PtCu3 [Pm-3m]
functional: PET-OMat-S (machine-learned potential)
E_f: -0.15 eV/atom
lab value: formation enthalpy = -43.19 kJ/mol (powder, direct synthesis calorimetry)

Ca2MgBeSb2H2 [P3m1], 3 + 3 superlattice
functional: PET-MAD-S 1.6 (machine-learned potential)
E_f: -0.64 eV/atom